First-principles data

Calculations on LaPdAs (Cmcm) with DFT (PBEsol) yield a V/N of 21.7 A^3/atom.

Calculations on La2YTl3S3TeSe2 (P1) with HSE06 hybrid DFT yield a V/N of 30.9 A^3/atom.

With r2SCAN meta-GGA, we obtain for Ba2CuAu (P6_3/mmc) (+0.75% strain applied along the [1-100] axis) a V/N of 38.4 A^3/atom.

With rigid-ion Morse (force field), we obtain for MnO (F-43m) a V/N of 14.0 A^3/atom. In the lab, MnO (Fm-3m) shows a volume of 10.97 Å³/atom (diffraction).

With HSE06 hybrid DFT, we obtain for Sn3Si3N8 (R-3m) a V/N of 10.5 A^3/atom.

With PET-MAD-S 1.6+D3(BJ) (machine-learned potential), we obtain for AlBAs2 (R3m) a V/N of 18.0 A^3/atom.

Calculations on Na2MnGeS4 (I-4) with HISS yield a V/N of 23.9 A^3/atom.

Calculations on SiC (P4_2/mnm) with SCAN yield a V/N of 10.7 A^3/atom. In the lab, SiC (24-layer polytype, R3m) shows a volume of 10.37 Å³/atom (diffraction).